1. GaAlNAs [Pmm2, no. 25], (001) in-plane biaxial strain of +0.75%: PBE electronic DOS in a window of about ±0.2 eV centered on the Fermi energy 0.150 states/eV per atom, avg. Fermi velocity v_F 4.407 10⁵ m/s, strain energy E_s 0.557 meV atom⁻¹, avg. in-plane stress (+ = tension) 0.863 GPa
2. SnSeS [P1, no. 1], (001) in-plane biaxial strain of +0.5%: LDA average electron effective mass 0.27 m₀
3. InAlZnO4 [R3m]: MACE-MPA-0+D3(BJ) (machine-learned potential) ΔH_f -2.2 eV atom⁻¹
4. sodium tellurite [Pma2, no. 28], uniaxially strained by -0.75% along [100]: r2SCAN (remark: doubtful: it includes the strain energy of another functional's geometry) strain energy E_s -0.347 meV atom⁻¹
5. MgZnO2 [R3m], +1% biaxial strain in the (0001) plane: HSE06@PBE theoretical lowest direct bandgap 3.308 eV [measured: MgZnO2 (alloy, P63mc): band gap 4.5 eV (film)]
6. Al4P2AsSb [Cm, no. 8], uniaxially strained by -3% along [010]: PBE longest Sb–neighbour distance in the first coordination sphere 2.656 Å, mean ε_trans 0.711 %
7. Na4RuO4 [I4/m, no. 87]: PBE maximum spin magnetic moment on a single atom 1.286 μB
8. IrRhCo2 [R-3m, no. 166]: PBE (remark: doubtful: it includes the strain energy of another functional's geometry) ΔH_f 0.1 eV atom⁻¹
9. Pb3Hg3Zn2Se8 [Cmm2, no. 35]: PBEsol density 6.789 g/cc, mean NN distance 2.590 Å, a 8.754 Å, lattice parameter b 8.782 Å, c-axis lattice parameter 12.64 Å, Pb-site bond length averaged over the 4 nearest neighbours 2.917 Å
10. CuPt-ordered Ga2PAs [R3m]: GFN1-xTB (tight binding) mean atomic volume 23 Å3/atom
11. RuCo3Si4 [R3, no. 146], (0001) in-plane biaxial strain of +1%: PBE a 6.446 Å, c-axis lattice parameter 7.810 Å, density 6.917 g/cc, mean NN distance 2.326 Å, shortest Co nearest-neighbour distance 2.303 Å, longest Co–neighbour distance in the first coordination sphere 2.828 Å
12. Ba2SnTiO6 [Pmm2, no. 25], lattice fixed to that of Pb2SnTiO6: PBE (remark: without LO-TO splitting) top zone-centre optical mode 724 cm^-1
13. ordered HfS1.5Se0.5 [P3m1, no. 156], lattice fixed to that of Mo2S3Se: optB88-vdW theoretical E_gap 0.0 eV
14. FeNiSbCl [P3m1]: PBE (remark: doubtful: it includes the strain energy of another functional's geometry) ΔH_f 0.2 eV atom⁻¹
15. K2CaC2O6 [R-3m, no. 166]: HSE06@PBE theoretical E_gap 6.1 eV
16. CoCuSi2As2 [R3m]: SevenNet-l3i5 (machine-learned potential) (remark: without LO-TO splitting) top zone-centre optical mode 376 cm^-1
17. Li2TaPO6 [P4/m]: GLLB-SC theoretical lowest direct bandgap 4.901 eV
18. ordered W0.5Mo0.5O3, 2D form: PBEsol (remark: doubtful: the gap is so narrow that the bands may be crossed or inverted) theoretical E_gap 0.1 eV
19. Nb3Ti2N5 [I4/mmm, no. 139]: LAK electronic DOS in a window of about ±0.2 eV centered on the Fermi energy 0.426 states/eV per atom
20. Fe2CoNi [P4/mmm, no. 123], (100) in-plane biaxial strain of -0.5%: MEAM (force field) mean atomic volume 12 Å3/atom
21. MgCd2ZnS4 [Pm, no. 6], (001) in-plane biaxial strain of +1.2%: PBEsol a 6.621 Å, lattice parameter b 4.046 Å, c-axis lattice parameter 6.867 Å, density 3.996 g/cc, mean NN distance 2.416 Å, shortest Cd nearest-neighbour distance 2.500 Å
22. PbHgSe2 [R-3m]: PBE (remark: doubtful: it includes the strain energy of another functional's geometry) ΔH_f -0.3 eV atom⁻¹
23. matlockite-type SrFCl, (001) in-plane biaxial strain of +2.4%: PBEsol (remark: doubtful) direction-averaged hole mass m_h (harmonic mean) 1.494 m₀
24. Dy9Cr4P [P63/mmc, no. 194]: PBE mean atomic volume 24 Å3/atom
25. AlInGa2O6 [P-3m1, no. 164], (0001) in-plane biaxial strain of +0.5%: PBEsol average electron effective mass 0.24 m₀
26. Pb2TiMnO6 [P4/mmm, no. 123]: PBE electronic DOS in a window of about ±0.2 eV centered on the Fermi energy 0.116 states/eV per atom, spin polarization P close to the Fermi level 92.14 %, maximum spin magnetic moment on a single atom 2.494 μB
27. ordered Sc0.75In0.25N [I4/mmm, no. 139]: PBEsol mean atomic volume 12 Å3/atom
28. LiRh4Au2Cd [Pmmm]: PBE (remark: doubtful: it includes the strain energy of another functional's geometry) ΔH_f 0.2 eV atom⁻¹
29. Ti2Ta2Ru5Al [Amm2, no. 38], uniaxially strained by -2% along [001]: r2SCAN a 3.121 Å, lattice parameter b 4.400 Å, c-axis lattice parameter 21.37 Å, density 11.20 g/cc, mean NN distance 2.621 Å, shortest Ru nearest-neighbour distance 2.585 Å
30. ordered NaCl0.5Br0.5 [R-3m, no. 166]: PBE mean atomic volume 25 Å3/atom
31. yttria [P-4m2, no. 115]: PBEsol mean atomic volume 15 Å3/atom [measured: Y2O3 (Ia-3): volume 15.07 Å³/atom (298 K, diffraction)]
32. TiSn2SiO8 [P3m1, no. 156], pressurized to 4 GPa: PBEsol change in cell volume -3.738 %